rhombohedral Pb4 Se4 Sn1 Te1 [#160] was studied in MACE-MPA-0 (machine-learned potential), where its volume equals 30.7 Å³/atom. monoclinic Si [#12] was studied in PET-OMAD-S (machine-learned potential), where its volume equals 20.8 Å³/atom. In the lab, Si (Fd-3m) shows a volume of 20.02 Å³/atom (300 K, diffraction). Within GGA-PBEsol, PtPb4 [Ccce] is found to have a volume of 27.0 Å³/atom. When PtPb4 (P4/nbm) is measured, the volume is 26.55 Å³/atom (diffraction). hexagonal La2O2S [P-3m1] was studied in GGA-PBE, where its volume equals 20.0 Å³/atom. Experiment gives it a volume of 19.70 Å³/atom (diffraction).